Computed values

formula	symmetry	case	theory	remark	result	expt.
Ca1 Mg2 Sb2	P-3m1	(10-11) facet, slab thickness = 14.2 Å	DFT-PBEsol	-	valence band maximum below the vacuum level 4.92 eV	-
rock-salt TlI	-	Te_{I} center, substitution level 1/16	revPBE	-	calculated max. energy gap near EF 2.049 eV; calculated energy gap between occupied and unoccupied states 0.000 eV	undoped TlI (Cmcm): band gap 2.8 eV
Al1 N4 Sc3	Cmmm	O_{N} center (next to 1 Al and 5 Sc), substitution level 1/16	SevenNet-l3i5 (machine-learned potential)	-	ΔE_sub -2.98 eV	-
Co1 Ni1 Si2	P2_1	(001) facet, slab thickness = 4.4 Å	DFT-PBEsol	-	work function φ 4.81 eV	-
Ge1 Si3	R-3	As_{Ge} center, substitution level 1/8	GFN1-xTB (tight binding)	-	density of states within about 0.4 eV of the Fermi energy 0.227 states/eV per atom	-
C1 Hf1 N1 Ta1	R3m	(11-20) facet, slab thickness = 4.7 Å	SevenNet-0 (machine-learned potential)	-	E_surf 2.34 J m⁻²	-
Bi4 Sb2 Te9	C2/m	-	PET-OMAD-S+D3(BJ) (machine-learned potential)	-	lowest optical phonon frequency at Γ (imaginary shown as negative) 35.12 1/cm	-
r-BN	R3m	sheet, 2 layers	TPSS	doubtful	CBM depth below vacuum 1.10 eV	BN (cubic, F-43m): electron affinity -0.3 eV
Co2 Hf1 Si2	I4/mmm	neutral V_{Co} center, -1.5% biaxial strain in the (001) plane of the ordered structure, 25-atom supercell	DFT-PBE	-	density of states within about 0.4 eV of the Fermi energy 0.561 states/eV per atom	-
Ga2 In1 P1 Sb2	P3m1	Ge_{Sb} center (next to 3 Ga and 1 In), substitution level 1/8	DFT-PBE	-	density of states within about 0.4 eV of the Fermi energy 0.148 states/eV per atom	-
Ge1 O2	Cmmm	B_{Ge} center (site 2 of 2), biaxial ε∥ = +0.75% on (110), 12.5% B	PBE0	doubtful: the moment doesn't fit the electron count, so bands are partly filled on this k-mesh	calculated max. energy gap near EF 2.181 eV; calculated energy gap between occupied and unoccupied states 0.000 eV; total magnetic moment per cell 0.750 μ_B; maximum local spin moment 0.265 μ_B	undoped Ge1 O2 (rutile, P42/mnm): band gap 4.68 eV (10 K, optical absorption)
Hf1 Pt1 S1 Se3	Cm	sheet, N = 2 layers	DFT (r2SCAN)	-	calculated minimum vertical band gap 1.266 eV	-
Ca1 Ge1 Si1	R3m	-	rSCAN	doubtful: it includes the strain energy of another functional's geometry	energy of mixing ΔE_mix (reference states: CaSi2 and CaGe2, both in space group R-3m) 11.86 meV atom⁻¹	-
Br1 I1 Pb1	R3m	sheet, 1-layer-thick film	DFT (LDA)	doubtful	valence band maximum below the vacuum level 6.75 eV	-
In4Ga2Se5S	-	neutral Se vacancy (site 4 of 5) in a sheet, 36-atom cell	DFT-PBE	doubtful	CBM depth below vacuum 4.75 eV	-
Bi1 S2	C2/m	(001) facet, slab thickness = 22.0 Å	PW91	-	CBM depth below vacuum 4.03 eV	-
Co2 Ni1 Si6	P-3m1	Zn_{Si} center (next to 4 Co), substitution level 1/24	r2SCAN+SOC	-	density of states within about 0.4 eV of the Fermi energy 0.273 states/eV per atom	-
Al2 As1 Sb1	R3m	-	revPBE+D3(BJ)	-	calculated max. energy gap near EF 0.553 eV; calculated energy gap between occupied and unoccupied states 0.553 eV	-
Cl6 Cs2 Sb1	I4_1/amd	neutral V_{Cs} center, 36-atom supercell	PBEsol+D3	doubtful	total magnetic moment per cell 0.000 μ_B; maximum local spin moment 0.000 μ_B	-
Al1 Ga3 N4	Cm	(010) facet, slab thickness = 7.9 Å	DFT-PBEsol	-	CBM depth below vacuum 3.88 eV	-
Cd2 Hf1 O6 Sn1	Cm	-	revPBE	-	energy of mixing ΔE_mix (reference states: CdSnO3 and CdHfO3, both in space group C2/m) 6.649 meV atom⁻¹	-
SrTiO3	Pm	Pb substituting for Sr, 1 in 6	DFT-PBE	-	calculated max. energy gap near EF 1.994 eV; calculated energy gap between occupied and unoccupied states 1.994 eV	undoped SrTiO3 (Pm-3m): band gap 3.2 eV (bulk)
Cd2SSe	Pmn21	-	DFT-PBEsol	-	volume per atom 26.5 Å³ per atom	-
Hf1 Se2 Te2 Ti1	P3m1	neutral Ti_{Te} center (next to 3 Ti), 24-atom supercell, referenced to the pure elements	PBE+D3(BJ)	-	energy of formation 2.86 eV	-
B6 Ca1	Pm-3m	(110) facet, slab thickness = 8.8 Å	DFT (LDA)	doubtful: it includes the strain energy of another functional's geometry	E_surf 3.22 J m⁻²	-
cubic BAs	F-43m	(110) surface, 20.4 Å film	DFT (LDA)	-	calculated bandgap 0.36 eV	BAs (cubic, F-43m): band gap 2.1 eV (single crystal, (110) face, approximate, interior of cleaved surface, p-type, possible tip-induced band bending, scanning tunnelling spectroscopy)
N2 Ta1 V1	Amm2	-	r2SCAN+rVV10	-	density of states within about 0.4 eV of the Fermi energy 0.120 states/eV per atom	-
HfZrTi6O16	Pmmm	-	MACE-MPA-0 (machine-learned potential)	-	volume per atom 11.3 Å³ per atom	-
B2 Ga3 In1 P6	P3m1	neutral V_{P} center (site 1 of 6), 36-atom supercell	DFT-PBEsol	doubtful	total magnetic moment per cell 1 μ_B	-
Y2CdZrO6	P21/c	-	DFT-PBE	-	volume per atom 14.1 Å³ per atom	-
Al1 Ga1 N2	P3m1	neutral V_{Ga} center (site 1 of 2), 32-atom supercell	DFT-PBE	-	mean radial shift ⟨Δr⟩ of the defect's first neighbours (negative if inward) 0.186 Å; largest host-atom relaxation distance 0.217 Å	-
Mo4 S3 Se3 Te2	Pm	neutral V_{Se} center (site 2 of 3), 24-atom supercell	PBE+D3(BJ)	-	calculated energy gap between occupied and unoccupied states 0.136 eV	-